Computed values

PBE gives Sc2Nb2AuCu in Cm (+1.5% biaxial strain in the (001) plane) (remark: doubtful: the average over energy may be far from the value at the Fermi level itself, and can even change the other way) a density of states N(E) averaged over approximately E<sub>F</sub> ± 0.2 eV of 0.659 states/eV per atom. PBE gives In<sub>2</sub>Si<sub>2</sub>O<sub>7</sub> (indium disilicate) in C2/m (biaxial ε<sub>∥</sub> = +1%, (001) plane) (remark: doubtful) a hole effective mass m<sub>h</sub>* harmonically averaged over directions of 4.956 m_0. HSE06@PBE gives Ag<sub>2</sub>CaO<sub>2</sub> in C2/c a calculated VBM–CBM gap of 2.38 eV. PBE predicts that Cd<sub>2</sub>SnGeO<sub>6</sub> in R3 (biaxial ε<sub>∥</sub> = +1.6%, (0001) plane) has an average electron effective mass of 0.15 m_0. SevenNet-0 (machine-learned potential) predicts that MnFeNi in Cm (-1.5% [010] uniaxial strain) has an energy relative to the unstrained structure of 2.567 meV atom⁻¹ and a uniaxial stress (tension positive) of -5.420 GPa. GW (G₀W₀@PBE) gives α-calcium fluoride a calculated VBM–CBM gap of 10.64 eV. In experiments on it, the band gap is 12.0 eV. PBE predicts that WMoSi4 in I41/amd (remark: doubtful: it includes the strain energy of another functional's geometry) has a ΔE<sub>f</sub> of -0.41 eV/atom. rSCAN gives a 2D form of CuF<sub>2</sub> (cupric fluoride) a CBM depth below vacuum of 6.41 eV. PBEsol gives a 2D form of GaCl<sub>3</sub> (gallium(III) chloride) an avg. NN distance r<sub>NN</sub> of 2.366 angstrom, a thickness d from the bottommost to the topmost atom of 2.717 angstrom, a cell length a of 6.020 angstrom and an average distance from the Ga site to its 6 nearest neighbors of 2.366 angstrom. PBEsol gives B20 cobalt monogermanide in P2<sub>1</sub>3 a cell length a of 4.575 angstrom, a density of 9.123 g/cc, an avg. NN distance r<sub>NN</sub> of 2.365 angstrom, a min. Ge–1NN distance of 2.365 angstrom and a distance from germanium to the furthest atom in its first coordination sphere of 2.838 angstrom. Experiment gives it a = 4.631 Å (cubic B20 (FeSi type), powder, earlier published value). Experiment gives CoGe (Ni3Sn4 type, C2/m) a density of 8.24 g/cm³ (pycnometric). LDA gives Ge<sub>3</sub>Bi<sub>2</sub>Te<sub>6</sub> in R3m a density of states N(E) averaged over approximately E<sub>F</sub> ± 0.4 eV of 0.258 states/eV per atom. r²SCAN predicts that CSiO<sub>4</sub> in I4<sub>1</sub>md has a cell volume per atom of 9.5 Å3/atom. PBE predicts that Li2TaNbO6 in R-3 (-0.75% uniaxial strain along [1-100]) has an energy relative to the unstrained structure of 0.497 meV atom⁻¹ and a uniaxial stress (tension positive) of -1.651 GPa. PBE0@PBE predicts that Ga<sub>2</sub>Al<sub>5</sub>As<sub>7</sub> in C2 ((100)-plane biaxial strain: +3%, cell clamped out of plane) has a calculated direct gap E<sub>g</sub>,dir of 2.274 eV. PBE gives zinc-blende InP in F-43m (-1.5% uniaxial strain along [110], other dimensions held) (remark: without LO-TO splitting) a highest Γ-point phonon frequency of 297 cm^-1. Experimentally, unstrained InP (zincblende, F-43m) has a highest zone-centre phonon of 308.2 cm⁻¹ (4.2 K, quoted from earlier work). BLYP gives a 2D form of InGaSSe (remark: doubtful) a VBM depth below vacuum of 5.79 eV. PBEsol0 predicts that Ga₄TeSeS₂ in P3m1, no. 156 has a calculated direct gap E<sub>g</sub>,dir of 1.651 eV. PBE gives Sn<sub>2</sub>CGe in P3m1 (+2% strain along the [0001] axis, no transverse cell relaxation) an avg. NN distance r<sub>NN</sub> of 2.365 angstrom, a min. Ge–1NN distance of 2.589 angstrom and a distance from germanium to the furthest atom in its first coordination sphere of 2.737 angstrom. vdW-DF-cx gives rock-salt RbH in Fm-3m (remark: doubtful: the differences between the cells may be largely numerical noise or rounding) an average electron effective mass of 0.44 m_0. rev-vdW-DF2 gives SnGe3S2Se2 in Pm a cell length a of 4.450 angstrom, a b of 3.847 angstrom, a cell length c of 10.91 angstrom, a density of 4.965 g/cc, an avg. NN distance r<sub>NN</sub> of 2.534 angstrom and a conventional unit cell angle β of 90.01 °. LDA predicts that Si<sub>2</sub>CGe in Cm has a cell volume per atom of 14.6 Å3/atom. HSE03 predicts that Ga<sub>2</sub>InN<sub>3</sub> in Immm has a calculated direct gap E<sub>g</sub>,dir of 1.567 eV. rSCAN gives δ-tantalum mononitride in Fm-3m a density of states N(E) averaged over approximately E<sub>F</sub> ± 0.2 eV of 0.355 states/eV per atom. GW (G₀W₀@PBEsol) gives AlInN2 in R-3m (+2.25% uniaxial strain along [0001]) a calculated direct gap E<sub>g</sub>,dir of 3.239 eV. In the lab, Al0.5In0.5N (alloy, wurtzite, P63mc) shows an optical gap of 2.56 eV (film, sputtered on sapphire, degenerate n-type 10^20-10^21 cm-3, Burstein-Moss shifted). PET-OMat-S (machine-learned potential) predicts that TiMnSi<sub>2</sub> in P2<sub>1</sub> has a Hill shear modulus of 71.85 GPa, a VRH Young's modulus of 183.7 GPa, a Poisson's ratio ν<sub>H</sub> in the Hill approximation of 0.278, a polycrystalline longitudinal sound velocity of 6.884 km/s, a speed of sound (shear waves, polycrystal) of 3.815 km/s and a θ<sub>D</sub>^el of 533.1 K. PBE gives MgCdZn<sub>2</sub>O<sub>4</sub> in P3m1 (-1% [11-20] uniaxial strain) a cell length a of 3.364 angstrom, a cell length c of 11.00 angstrom, a density of 5.143 g/cc, an avg. NN distance r<sub>NN</sub> of 2.015 angstrom, a min. Zn–1NN distance of 1.988 angstrom and a distance from zinc to the furthest atom in its first coordination sphere of 2.033 angstrom. PET-OMat-S (machine-learned potential) gives Zr<sub>2</sub>GeSiO<sub>8</sub> in I-4 (-0.8% [100] uniaxial strain) a cell volume per atom of 10.4 Å3/atom. HSE06@PBE gives wurtzite ZnTe in P63mc a calculated direct gap E<sub>g</sub>,dir of 2.226 eV. When ZnTe (P63mc) is measured, the band gap is 2.3 eV (nanostructure, micro-photoluminescence of single nanowires at room temperature). LDA gives MgGeO<sub>2</sub> in C2/m (at 10 GPa) (remark: doubtful: the k-points may have missed a band edge, or a crossing of bands) an average electron effective mass of 0.48 m_0. HSEsol gives TiGe<sub>3</sub>O<sub>8</sub> in C2/m (constrained to the SnGe<sub>3</sub>O<sub>8</sub> lattice) a calculated direct gap E<sub>g</sub>,dir of 3.341 eV. MS2 predicts that LaScO<sub>3</sub> (lanthanum scandate) in P3m1 has a calculated VBM–CBM gap of 3.83 eV. Experimentally, LaScO3 (Pnma) has a band gap of 6.0 eV (onset of optical conductivity). HSEsol gives ReSSe in P-3m1 a calculated VBM–CBM gap of 0.00 eV. In the lab, ReSSe (alloy, P-1) shows an optical gap of 1.39 eV (exciton peak in optical absorption).